{"formula": "Sr₃TeO₆", "sg": "P2₁/c, monoclinic", "case": "temperature: 300", "xc": "Boltzmann equation in PET-MAD, on a structure that the potential relaxed and DFT didn't", "wave-like tunneling fraction of κL at 300 K from the Boltzmann transport equation with a machine learning potential [%]": 32.26, "relative contribution of four-phonon processes to the scattering of heat-carrying modes at 300 K, from the Boltzmann transport equation with a machine-learned potential [%]": 7.0, "mean free path above which phonons carry half of the heat at 300 K (Boltzmann transport, machine-learned potential) [nm]": 11.1, "lattice contribution to the a-axis thermal conductivity at 300 K (MLFF + BTE) [W/(m·K)]": 1.09, "phononic thermal conductivity κph parallel to the crystallographic b axis at 300 K from the BTE with a machine learning potential (MLP) [W/(m·K)]": 1.61, "κL,c(300 K) from MLIP + phonon BTE [W/(m·K)]": 1.15}
{"formula": "yttrium oxide (Y₂O₃)", "sg": "P3̄m1, trigonal", "case": "temperature: 300, grain: 20", "expt.": "Y2O3 (Ia-3): thermal conductivity 13.5 W/(m K) (approximate value); Y2O3 (cubic, Ia-3): thermal conductivity 14 W/(m K) (polycrystal, 300 K)", "xc": "Boltzmann equation in PET-MAD, on a structure that the potential relaxed and DFT didn't", "wave-like tunneling fraction of κL at 300 K from the Boltzmann transport equation with a machine learning potential [%]": 8.91, "relative contribution of four-phonon processes to the scattering of heat-carrying modes at 300 K, from the Boltzmann transport equation with a machine-learned potential [%]": 10.3, "mean free path above which phonons carry half of the heat at 300 K (Boltzmann transport, machine-learned potential) [nm]": 8.7, "lattice contribution to the a-axis thermal conductivity at 300 K (MLFF + BTE) [W/(m·K)]": 5.41, "phononic thermal conductivity κph parallel to the crystallographic b axis at 300 K from the BTE with a machine learning potential (MLP) [W/(m·K)]": 5.41, "κL,c(300 K) from MLIP + phonon BTE [W/(m·K)]": 5.28}
{"formula": "BaSb₂O₆", "sg": "P3̄1m, trigonal", "case": "temperature: 300", "xc": "Boltzmann equation in PET-MAD, on a structure that the potential relaxed and DFT didn't", "wave-like tunneling fraction of κL at 300 K from the Boltzmann transport equation with a machine learning potential [%]": 2.73, "relative contribution of four-phonon processes to the scattering of heat-carrying modes at 300 K, from the Boltzmann transport equation with a machine-learned potential [%]": 5.8, "mean free path above which phonons carry half of the heat at 300 K (Boltzmann transport, machine-learned potential) [nm]": 22.8, "lattice contribution to the a-axis thermal conductivity at 300 K (MLFF + BTE) [W/(m·K)]": 9.71, "phononic thermal conductivity κph parallel to the crystallographic b axis at 300 K from the BTE with a machine learning potential (MLP) [W/(m·K)]": 9.71, "κL,c(300 K) from MLIP + phonon BTE [W/(m·K)]": 4.02}
{"formula": "potassium sodium copper phosphide (K₃Na₂CuP₁₈)", "sg": "P1, triclinic", "case": "temperature: 300", "xc": "Boltzmann equation in PET-MAD, on a structure that the potential relaxed and DFT didn't", "wave-like tunneling fraction of κL at 300 K from the Boltzmann transport equation with a machine learning potential [%]": 56.89, "relative contribution of four-phonon processes to the scattering of heat-carrying modes at 300 K, from the Boltzmann transport equation with a machine-learned potential [%]": 14.5, "mean free path above which phonons carry half of the heat at 300 K (Boltzmann transport, machine-learned potential) [nm]": 3.5, "lattice contribution to the a-axis thermal conductivity at 300 K (MLFF + BTE) [W/(m·K)]": 0.36, "phononic thermal conductivity κph parallel to the crystallographic b axis at 300 K from the BTE with a machine learning potential (MLP) [W/(m·K)]": 0.27, "κL,c(300 K) from MLIP + phonon BTE [W/(m·K)]": 0.25}
{"formula": "cesium thallium gallium telluride (Cs₂TlGaTe₄)", "sg": "C2, monoclinic", "case": "temperature: 300", "xc": "Boltzmann equation in PET-MAD, on a structure that the potential relaxed and DFT didn't", "wave-like tunneling fraction of κL at 300 K from the Boltzmann transport equation with a machine learning potential [%]": 25.27, "relative contribution of four-phonon processes to the scattering of heat-carrying modes at 300 K, from the Boltzmann transport equation with a machine-learned potential [%]": 20.1, "mean free path above which phonons carry half of the heat at 300 K (Boltzmann transport, machine-learned potential) [nm]": 3.9, "lattice contribution to the a-axis thermal conductivity at 300 K (MLFF + BTE) [W/(m·K)]": 0.25, "phononic thermal conductivity κph parallel to the crystallographic b axis at 300 K from the BTE with a machine learning potential (MLP) [W/(m·K)]": 0.22, "κL,c(300 K) from MLIP + phonon BTE [W/(m·K)]": 0.42}
{"formula": "YWN3", "sg": "Pbca", "case": "temperature: 300", "xc": "Boltzmann equation in PET-MAD, on a structure that the potential relaxed and DFT didn't", "wave-like tunneling fraction of κL at 300 K from the Boltzmann transport equation with a machine learning potential [%]": 13.00, "relative contribution of four-phonon processes to the scattering of heat-carrying modes at 300 K, from the Boltzmann transport equation with a machine-learned potential [%]": 5.4, "mean free path above which phonons carry half of the heat at 300 K (Boltzmann transport, machine-learned potential) [nm]": 31.8, "lattice contribution to the a-axis thermal conductivity at 300 K (MLFF + BTE) [W/(m·K)]": 1.84, "phononic thermal conductivity κph parallel to the crystallographic b axis at 300 K from the BTE with a machine learning potential (MLP) [W/(m·K)]": 2.27, "κL,c(300 K) from MLIP + phonon BTE [W/(m·K)]": 5.86}
{"formula": "MgAl2C2", "sg": "P-3m1", "case": "temperature: 300", "xc": "Boltzmann equation in PET-MAD, on a structure that the potential relaxed and DFT didn't", "wave-like tunneling fraction of κL at 300 K from the Boltzmann transport equation with a machine learning potential [%]": 1.92, "relative contribution of four-phonon processes to the scattering of heat-carrying modes at 300 K, from the Boltzmann transport equation with a machine-learned potential [%]": 7.7, "mean free path above which phonons carry half of the heat at 300 K (Boltzmann transport, machine-learned potential) [nm]": 30.4, "lattice contribution to the a-axis thermal conductivity at 300 K (MLFF + BTE) [W/(m·K)]": 22.37, "phononic thermal conductivity κph parallel to the crystallographic b axis at 300 K from the BTE with a machine learning potential (MLP) [W/(m·K)]": 22.37, "κL,c(300 K) from MLIP + phonon BTE [W/(m·K)]": 16.78}
{"formula": "rubidium barium antimonide (RbBaSb)", "sg": "Pnma, orthorhombic", "case": "temperature: 300", "xc": "Boltzmann equation in PET-MAD, on a structure that the potential relaxed and DFT didn't", "wave-like tunneling fraction of κL at 300 K from the Boltzmann transport equation with a machine learning potential [%]": 18.99, "relative contribution of four-phonon processes to the scattering of heat-carrying modes at 300 K, from the Boltzmann transport equation with a machine-learned potential [%]": 8.8, "mean free path above which phonons carry half of the heat at 300 K (Boltzmann transport, machine-learned potential) [nm]": 6.3, "lattice contribution to the a-axis thermal conductivity at 300 K (MLFF + BTE) [W/(m·K)]": 0.76, "phononic thermal conductivity κph parallel to the crystallographic b axis at 300 K from the BTE with a machine learning potential (MLP) [W/(m·K)]": 0.80, "κL,c(300 K) from MLIP + phonon BTE [W/(m·K)]": 0.69}
{"formula": "strontium thorium arsenide (SrThAs₂)", "sg": "I4₁/amd, tetragonal", "case": "temperature: 300, grain: 50", "xc": "Boltzmann equation in PET-MAD, on a structure that the potential relaxed and DFT didn't", "wave-like tunneling fraction of κL at 300 K from the Boltzmann transport equation with a machine learning potential [%]": 2.82, "relative contribution of four-phonon processes to the scattering of heat-carrying modes at 300 K, from the Boltzmann transport equation with a machine-learned potential [%]": 11.6, "mean free path above which phonons carry half of the heat at 300 K (Boltzmann transport, machine-learned potential) [nm]": 26.0, "lattice contribution to the a-axis thermal conductivity at 300 K (MLFF + BTE) [W/(m·K)]": 7.99, "phononic thermal conductivity κph parallel to the crystallographic b axis at 300 K from the BTE with a machine learning potential (MLP) [W/(m·K)]": 7.99, "κL,c(300 K) from MLIP + phonon BTE [W/(m·K)]": 4.00}
{"formula": "EuTa2WSe6", "sg": "P-6", "case": "temperature: 300", "xc": "Boltzmann equation in PET-OMat, on a structure that the potential relaxed and DFT didn't", "wave-like tunneling fraction of κL at 300 K from the Boltzmann transport equation with a machine learning potential [%]": 0.88, "relative contribution of four-phonon processes to the scattering of heat-carrying modes at 300 K, from the Boltzmann transport equation with a machine-learned potential [%]": 4.2, "mean free path above which phonons carry half of the heat at 300 K (Boltzmann transport, machine-learned potential) [nm]": 53.2, "lattice contribution to the a-axis thermal conductivity at 300 K (MLFF + BTE) [W/(m·K)]": 6.90, "phononic thermal conductivity κph parallel to the crystallographic b axis at 300 K from the BTE with a machine learning potential (MLP) [W/(m·K)]": 6.90, "κL,c(300 K) from MLIP + phonon BTE [W/(m·K)]": 2.44}
{"formula": "potassium indium bismuth phosphide (KInBi₃P)", "sg": "Pnma, orthorhombic", "case": "temperature: 300", "xc": "Boltzmann equation in PET-MAD, on a structure that the potential relaxed and DFT didn't", "wave-like tunneling fraction of κL at 300 K from the Boltzmann transport equation with a machine learning potential [%]": 4.98, "relative contribution of four-phonon processes to the scattering of heat-carrying modes at 300 K, from the Boltzmann transport equation with a machine-learned potential [%]": 11.7, "mean free path above which phonons carry half of the heat at 300 K (Boltzmann transport, machine-learned potential) [nm]": 15.7, "lattice contribution to the a-axis thermal conductivity at 300 K (MLFF + BTE) [W/(m·K)]": 0.61, "phononic thermal conductivity κph parallel to the crystallographic b axis at 300 K from the BTE with a machine learning potential (MLP) [W/(m·K)]": 2.12, "κL,c(300 K) from MLIP + phonon BTE [W/(m·K)]": 0.55}
{"formula": "cadmium gallium oxide (CdGa₂O₄)", "sg": "Fd3̄m, cubic", "case": "temperature: 300", "xc": "Boltzmann equation in PET-MAD, on a structure that the potential relaxed and DFT didn't", "wave-like tunneling fraction of κL at 300 K from the Boltzmann transport equation with a machine learning potential [%]": 6.96, "relative contribution of four-phonon processes to the scattering of heat-carrying modes at 300 K, from the Boltzmann transport equation with a machine-learned potential [%]": 4.4, "mean free path above which phonons carry half of the heat at 300 K (Boltzmann transport, machine-learned potential) [nm]": 54.9, "lattice contribution to the a-axis thermal conductivity at 300 K (MLFF + BTE) [W/(m·K)]": 10.24, "phononic thermal conductivity κph parallel to the crystallographic b axis at 300 K from the BTE with a machine learning potential (MLP) [W/(m·K)]": 10.24, "κL,c(300 K) from MLIP + phonon BTE [W/(m·K)]": 10.24}
{"formula": "Sn₂PbTeSe₂", "sg": "Pnma, orthorhombic", "case": "temperature: 300", "xc": "Boltzmann equation in PET-MAD, on a structure that the potential relaxed and DFT didn't", "wave-like tunneling fraction of κL at 300 K from the Boltzmann transport equation with a machine learning potential [%]": 16.92, "relative contribution of four-phonon processes to the scattering of heat-carrying modes at 300 K, from the Boltzmann transport equation with a machine-learned potential [%]": 11.6, "mean free path above which phonons carry half of the heat at 300 K (Boltzmann transport, machine-learned potential) [nm]": 12.0, "lattice contribution to the a-axis thermal conductivity at 300 K (MLFF + BTE) [W/(m·K)]": 0.37, "phononic thermal conductivity κph parallel to the crystallographic b axis at 300 K from the BTE with a machine learning potential (MLP) [W/(m·K)]": 1.58, "κL,c(300 K) from MLIP + phonon BTE [W/(m·K)]": 0.79}
{"formula": "silver iron oxide (AgFeO₂)", "sg": "R3̄m, rhombohedral", "case": "temperature: 300", "xc": "Boltzmann equation in PET-OMat, on a structure that the potential relaxed and DFT didn't", "wave-like tunneling fraction of κL at 300 K from the Boltzmann transport equation with a machine learning potential [%]": 0.74, "relative contribution of four-phonon processes to the scattering of heat-carrying modes at 300 K, from the Boltzmann transport equation with a machine-learned potential [%]": 16.0, "mean free path above which phonons carry half of the heat at 300 K (Boltzmann transport, machine-learned potential) [nm]": 44.3, "lattice contribution to the a-axis thermal conductivity at 300 K (MLFF + BTE) [W/(m·K)]": 16.06, "phononic thermal conductivity κph parallel to the crystallographic b axis at 300 K from the BTE with a machine learning potential (MLP) [W/(m·K)]": 16.06, "κL,c(300 K) from MLIP + phonon BTE [W/(m·K)]": 25.07}
{"formula": "BeSrK₂I₄Br₂", "sg": "Cmc2₁, orthorhombic", "case": "temperature: 300", "xc": "Boltzmann equation in PET-MAD, on a structure that the potential relaxed and DFT didn't", "wave-like tunneling fraction of κL at 300 K from the Boltzmann transport equation with a machine learning potential [%]": 34.14, "relative contribution of four-phonon processes to the scattering of heat-carrying modes at 300 K, from the Boltzmann transport equation with a machine-learned potential [%]": 12.0, "mean free path above which phonons carry half of the heat at 300 K (Boltzmann transport, machine-learned potential) [nm]": 9.6, "lattice contribution to the a-axis thermal conductivity at 300 K (MLFF + BTE) [W/(m·K)]": 0.27, "phononic thermal conductivity κph parallel to the crystallographic b axis at 300 K from the BTE with a machine learning potential (MLP) [W/(m·K)]": 0.29, "κL,c(300 K) from MLIP + phonon BTE [W/(m·K)]": 0.41}
{"formula": "lithium calcium oxide (Li₂Ca₇O₈)", "sg": "P3̄m1, trigonal", "case": "temperature: 300, grain: 20", "xc": "Boltzmann equation in PET-MAD, on a structure that the potential relaxed and DFT didn't", "wave-like tunneling fraction of κL at 300 K from the Boltzmann transport equation with a machine learning potential [%]": 7.17, "relative contribution of four-phonon processes to the scattering of heat-carrying modes at 300 K, from the Boltzmann transport equation with a machine-learned potential [%]": 8.1, "mean free path above which phonons carry half of the heat at 300 K (Boltzmann transport, machine-learned potential) [nm]": 17.5, "lattice contribution to the a-axis thermal conductivity at 300 K (MLFF + BTE) [W/(m·K)]": 13.03, "phononic thermal conductivity κph parallel to the crystallographic b axis at 300 K from the BTE with a machine learning potential (MLP) [W/(m·K)]": 13.03, "κL,c(300 K) from MLIP + phonon BTE [W/(m·K)]": 9.70}
{"formula": "Ac2O3", "sg": "Ia-3", "case": "temperature: 300", "xc": "Boltzmann equation in PET-MAD, on a structure that the potential relaxed and DFT didn't", "wave-like tunneling fraction of κL at 300 K from the Boltzmann transport equation with a machine learning potential [%]": 13.26, "relative contribution of four-phonon processes to the scattering of heat-carrying modes at 300 K, from the Boltzmann transport equation with a machine-learned potential [%]": 3.3, "mean free path above which phonons carry half of the heat at 300 K (Boltzmann transport, machine-learned potential) [nm]": 87.8, "lattice contribution to the a-axis thermal conductivity at 300 K (MLFF + BTE) [W/(m·K)]": 4.59, "phononic thermal conductivity κph parallel to the crystallographic b axis at 300 K from the BTE with a machine learning potential (MLP) [W/(m·K)]": 4.59, "κL,c(300 K) from MLIP + phonon BTE [W/(m·K)]": 4.59}
{"formula": "MgTeO₄", "sg": "Cmmm, orthorhombic", "case": "temperature: 300", "xc": "Boltzmann equation in PET-MAD, on a structure that the potential relaxed and DFT didn't", "wave-like tunneling fraction of κL at 300 K from the Boltzmann transport equation with a machine learning potential [%]": 0.64, "relative contribution of four-phonon processes to the scattering of heat-carrying modes at 300 K, from the Boltzmann transport equation with a machine-learned potential [%]": 6.2, "mean free path above which phonons carry half of the heat at 300 K (Boltzmann transport, machine-learned potential) [nm]": 69.6, "lattice contribution to the a-axis thermal conductivity at 300 K (MLFF + BTE) [W/(m·K)]": 11.31, "phononic thermal conductivity κph parallel to the crystallographic b axis at 300 K from the BTE with a machine learning potential (MLP) [W/(m·K)]": 29.76, "κL,c(300 K) from MLIP + phonon BTE [W/(m·K)]": 47.04}
{"formula": "CaMg2Bi2", "sg": "P-3m1", "case": "temperature: 300", "expt.": "thermal conductivity 2.9 W/(m K) (polycrystal, 302 K, less the electrons' part)", "xc": "Boltzmann equation in PET-MAD, on a structure that the potential relaxed and DFT didn't", "wave-like tunneling fraction of κL at 300 K from the Boltzmann transport equation with a machine learning potential [%]": 1.14, "relative contribution of four-phonon processes to the scattering of heat-carrying modes at 300 K, from the Boltzmann transport equation with a machine-learned potential [%]": 14.4, "mean free path above which phonons carry half of the heat at 300 K (Boltzmann transport, machine-learned potential) [nm]": 53.6, "lattice contribution to the a-axis thermal conductivity at 300 K (MLFF + BTE) [W/(m·K)]": 3.90, "phononic thermal conductivity κph parallel to the crystallographic b axis at 300 K from the BTE with a machine learning potential (MLP) [W/(m·K)]": 3.90, "κL,c(300 K) from MLIP + phonon BTE [W/(m·K)]": 3.62}
{"formula": "beryllium gallium aluminum selenide (BeGaAlSe₄)", "sg": "I4̄, tetragonal", "case": "temperature: 300", "xc": "Boltzmann equation in PET-MAD, on a structure that the potential relaxed and DFT didn't", "wave-like tunneling fraction of κL at 300 K from the Boltzmann transport equation with a machine learning potential [%]": 0.31, "relative contribution of four-phonon processes to the scattering of heat-carrying modes at 300 K, from the Boltzmann transport equation with a machine-learned potential [%]": 4.5, "mean free path above which phonons carry half of the heat at 300 K (Boltzmann transport, machine-learned potential) [nm]": 128.5, "lattice contribution to the a-axis thermal conductivity at 300 K (MLFF + BTE) [W/(m·K)]": 13.77, "phononic thermal conductivity κph parallel to the crystallographic b axis at 300 K from the BTE with a machine learning potential (MLP) [W/(m·K)]": 13.77, "κL,c(300 K) from MLIP + phonon BTE [W/(m·K)]": 14.54}
{"formula": "calcium vanadium oxide (CaV₂O₆)", "sg": "C2/m, monoclinic", "case": "temperature: 300", "xc": "Boltzmann equation in PET-MAD, on a structure that the potential relaxed and DFT didn't", "wave-like tunneling fraction of κL at 300 K from the Boltzmann transport equation with a machine learning potential [%]": 15.13, "relative contribution of four-phonon processes to the scattering of heat-carrying modes at 300 K, from the Boltzmann transport equation with a machine-learned potential [%]": 24.9, "mean free path above which phonons carry half of the heat at 300 K (Boltzmann transport, machine-learned potential) [nm]": 2.8, "lattice contribution to the a-axis thermal conductivity at 300 K (MLFF + BTE) [W/(m·K)]": 1.58, "phononic thermal conductivity κph parallel to the crystallographic b axis at 300 K from the BTE with a machine learning potential (MLP) [W/(m·K)]": 5.13, "κL,c(300 K) from MLIP + phonon BTE [W/(m·K)]": 2.33}
{"formula": "sodium tungsten oxide (NaWO₂)", "sg": "R3̄m, rhombohedral", "case": "temperature: 300", "xc": "Boltzmann equation in PET-OMat, on a structure that the potential relaxed and DFT didn't", "wave-like tunneling fraction of κL at 300 K from the Boltzmann transport equation with a machine learning potential [%]": 1.01, "relative contribution of four-phonon processes to the scattering of heat-carrying modes at 300 K, from the Boltzmann transport equation with a machine-learned potential [%]": 17.1, "mean free path above which phonons carry half of the heat at 300 K (Boltzmann transport, machine-learned potential) [nm]": 32.4, "lattice contribution to the a-axis thermal conductivity at 300 K (MLFF + BTE) [W/(m·K)]": 18.58, "phononic thermal conductivity κph parallel to the crystallographic b axis at 300 K from the BTE with a machine learning potential (MLP) [W/(m·K)]": 18.58, "κL,c(300 K) from MLIP + phonon BTE [W/(m·K)]": 2.65}
{"formula": "PbIn₃Ni₄Zr₂Hf₂Li₃", "sg": "R3m, rhombohedral", "case": "temperature: 300", "xc": "Boltzmann equation in PET-OMat, on a structure that the potential relaxed and DFT didn't", "wave-like tunneling fraction of κL at 300 K from the Boltzmann transport equation with a machine learning potential [%]": 3.40, "relative contribution of four-phonon processes to the scattering of heat-carrying modes at 300 K, from the Boltzmann transport equation with a machine-learned potential [%]": 5.4, "mean free path above which phonons carry half of the heat at 300 K (Boltzmann transport, machine-learned potential) [nm]": 35.8, "lattice contribution to the a-axis thermal conductivity at 300 K (MLFF + BTE) [W/(m·K)]": 5.19, "phononic thermal conductivity κph parallel to the crystallographic b axis at 300 K from the BTE with a machine learning potential (MLP) [W/(m·K)]": 5.19, "κL,c(300 K) from MLIP + phonon BTE [W/(m·K)]": 4.17}
{"formula": "potassium titanium oxide (KTiO₂)", "sg": "R3̄m, rhombohedral", "case": "temperature: 300", "xc": "Boltzmann equation in PET-MAD, on a structure that the potential relaxed and DFT didn't", "wave-like tunneling fraction of κL at 300 K from the Boltzmann transport equation with a machine learning potential [%]": 4.51, "relative contribution of four-phonon processes to the scattering of heat-carrying modes at 300 K, from the Boltzmann transport equation with a machine-learned potential [%]": 9.1, "mean free path above which phonons carry half of the heat at 300 K (Boltzmann transport, machine-learned potential) [nm]": 22.5, "lattice contribution to the a-axis thermal conductivity at 300 K (MLFF + BTE) [W/(m·K)]": 7.08, "phononic thermal conductivity κph parallel to the crystallographic b axis at 300 K from the BTE with a machine learning potential (MLP) [W/(m·K)]": 7.08, "κL,c(300 K) from MLIP + phonon BTE [W/(m·K)]": 6.87}